## ThSb (Fm-3m)
MACE-MPA-0 (machine-learned potential) results
volume: 32.4 Å³ per atom
experimental value: volume = 31.52 Å³/atom (diffraction)

## 2H-WSSe (P63mc), sheet, 2 layers
LDA results
remark: doubtful
electron affinity: 3.56 eV